DFT results

Calculations on ordered W0.5Mo0.5Te2 in P-6m2, no. 187 (at 6 GPa) with rev-vdW-DF2 yield an average volume per atom of 23 Å3/atom.
Calculations on rhombohedral Bi in R-3m with PBEsol yield an average volume per atom of 34 Å3/atom. In experiments on Bi (R-3m), the volume is 35.39 Å³/atom (diffraction).